* HfWZr2Si4 in Pm, -3% uniaxial strain along [010], other dimensions held: DFT (PBEsol) DOS near EF (about ±0.2 eV) 0.432 states/eV per atom, elastic strain energy 11.77 meV/atom, uniaxial tensile stress (negative in compression) -8.160 GPa
* tetragonal WSi2 in I4/mmm, -3% uniaxial strain along [100], other dimensions held: WC DOS near EF (about ±0.2 eV) 0.100 states/eV per atom
* TaNb3TiN5 in R3m, at 4 GPa: DFT (r2SCAN) DOS near EF (about ±0.2 eV) 0.421 states/eV per atom
* NbMoAs4 in Cm, +2.4% uniaxial strain along [010]: SCAN DOS near EF (about ±0.2 eV) 0.458 states/eV per atom
* GaB3N2As2 in R3m: GFN1-xTB (tight binding) DOS near EF (about ±0.2 eV) 0.045 states/eV per atom
* ScBN2 in P-6m2, on the lattice of AlBN2: PBE+D2 DOS near EF (about ±0.2 eV) 0.434 states/eV per atom, mean carrier speed at the Fermi energy 2.405 10⁵ m/s
* alpha′-Ag3In in Pm-3m: DFT (PBE) DOS near EF (about ±0.2 eV) 0.308 states/eV per atom, mean carrier speed at the Fermi energy 12.22 10⁵ m/s
* BP in P63/mmc: GFN1-xTB (tight binding) (remark: doubtful: it relaxed to a cell whose proportions differ from the given one's by over 8%) DOS near EF (about ±0.2 eV) 0.455 states/eV per atom, mean carrier speed at the Fermi energy 8.796 10⁵ m/s, total energy per atom referenced to the wurtzite (B4) structure 1063 meV/atom
* LuAl5 in P6/mmm: LDA (VWN) DOS near EF (about ±0.2 eV) 0.557 states/eV per atom
* ThGa2 in P6/mmm, -0.75% biaxial strain in the (0001) plane: DFT (LDA) DOS near EF (about ±0.2 eV) 0.242 states/eV per atom, mean carrier speed at the Fermi energy 4.894 10⁵ m/s, elastic strain energy 1.514 meV/atom, average of the two in-plane principal stresses (tension taken as positive) -1.512 GPa
* TaVCN in Pmm2, +1.5% uniaxial strain along [100], other dimensions held: rSCAN DOS near EF (about ±0.2 eV) 0.653 states/eV per atom
* Pd3Ni3GeSi2 in P-6, +1% biaxial strain in the (0001) plane: DFT (PBE) DOS near EF (about ±0.2 eV) 0.265 states/eV per atom, elastic strain energy 0.703 meV/atom, average of the two in-plane principal stresses (tension taken as positive) 1.248 GPa
* TaWS3Se in P3m1: DFT (LDA) DOS near EF (about ±0.2 eV) 0.410 states/eV per atom
* Rh6PtNi in P-6m2, on the lattice of Co6PtNi: BLYP DOS near EF (about ±0.2 eV) 1.506 states/eV per atom
* Ti3VO6 in R3: DFT (r2SCAN) (remark: doubtful) DOS near EF (about ±0.2 eV) 0.204 states/eV per atom, spin polarisation of the electronic states near the Fermi level -91.62 %
* TaPtAl2 in I4/mmm: DFT (r2SCAN) DOS near EF (about ±0.2 eV) 0.531 states/eV per atom, mean carrier speed at the Fermi energy 3.784 10⁵ m/s
* Nb3VCN3 in Pmm2, +1% uniaxial strain along [010]: DFT (r2SCAN) DOS near EF (about ±0.2 eV) 0.541 states/eV per atom
* AgCu2In in F-43m, at 6 GPa: DFT (LDA) DOS near EF (about ±0.2 eV) 0.251 states/eV per atom, mean carrier speed at the Fermi energy 13.26 10⁵ m/s
* Ti2ZrMoGe4 in C2/m: DFT (PBEsol) DOS near EF (about ±0.2 eV) 0.546 states/eV per atom
* GeCSi6 in Pm: DFT (r2SCAN) DOS near EF (about ±0.2 eV) 0.057 states/eV per atom
* Ti3Ag in Pm-3n: rVV10 (remark: doubtful: the average over energy may be far from the value at the Fermi level itself, and can even change the other way) DOS near EF (about ±0.2 eV) 1.333 states/eV per atom
* rock-salt ZrN, +2.4% biaxial strain in the (001) plane, other dimensions held: rSCAN DOS near EF (about ±0.2 eV) 0.340 states/eV per atom, mean carrier speed at the Fermi energy 9.967 10⁵ m/s, elastic strain energy 25.92 meV/atom, average of the two in-plane principal stresses (tension taken as positive) 13.81 GPa
* AgNiAsCl in R3m, -0.75% biaxial strain in the (0001) plane: vdW-DF-cx DOS near EF (about ±0.2 eV) 0.663 states/eV per atom, mean carrier speed at the Fermi energy 2.860 10⁵ m/s, elastic strain energy 0.416 meV/atom, average of the two in-plane principal stresses (tension taken as positive) -0.760 GPa
* TiSn in P-3m1: DFT (PBEsol) DOS near EF (about ±0.2 eV) 0.982 states/eV per atom, mean carrier speed at the Fermi energy 2.475 10⁵ m/s, spin polarisation of the electronic states near the Fermi level -29.16 %, largest single-site spin moment (m_max) 0.827 μB
* PtCu3 in P4/mmm, on the lattice of CoCu3: DFT (PBEsol) DOS near EF (about ±0.2 eV) 0.421 states/eV per atom, mean carrier speed at the Fermi energy 7.106 10⁵ m/s
* Hf2TiVN4 in Cmmm, +1% biaxial strain in the (001) plane: SCAN (remark: doubtful) DOS near EF (about ±0.2 eV) 0.281 states/eV per atom, spin polarisation of the electronic states near the Fermi level -46.32 %, largest single-site spin moment (m_max) 2.124 μB, elastic strain energy 3.784 meV/atom, average of the two in-plane principal stresses (tension taken as positive) 5.745 GPa
* rock-salt ScN in Fm-3m: rev-vdW-DF2 DOS near EF (about ±0.2 eV) 0.021 states/eV per atom
* Cu3Au-type Pt3Sn: DFT (r2SCAN) DOS near EF (about ±0.2 eV) 0.281 states/eV per atom, mean carrier speed at the Fermi energy 3.243 10⁵ m/s, melting temperature Tm 1314 K [measured: melting point 1675 K (polycrystal, differential thermal analysis)]
* Cs4Ge3S3 in Fmm2, on the lattice of Cs4Si3S3: SCAN (remark: doubtful) DOS near EF (about ±0.2 eV) 0.263 states/eV per atom
* Ni6Ge2P in P-62m, -1% biaxial strain in the (0001) plane: DFT (PBEsol) DOS near EF (about ±0.2 eV) 0.232 states/eV per atom, elastic strain energy 1.356 meV/atom, average of the two in-plane principal stresses (tension taken as positive) -1.519 GPa
* SnHgTiTe4 in R3m: DFT (r2SCAN) DOS near EF (about ±0.2 eV) 0.455 states/eV per atom, spin polarisation of the electronic states near the Fermi level 60.68 %, largest single-site spin moment (m_max) 0.512 μB
* antiperovskite Fe3RhN in Pm-3m, +1% biaxial strain in the (001) plane, other dimensions held: DFT (PBEsol) DOS near EF (about ±0.2 eV) 1.052 states/eV per atom, spin polarisation of the electronic states near the Fermi level -21.27 %, largest single-site spin moment (m_max) 2.467 μB, elastic strain energy 3.089 meV/atom, average of the two in-plane principal stresses (tension taken as positive) 4.619 GPa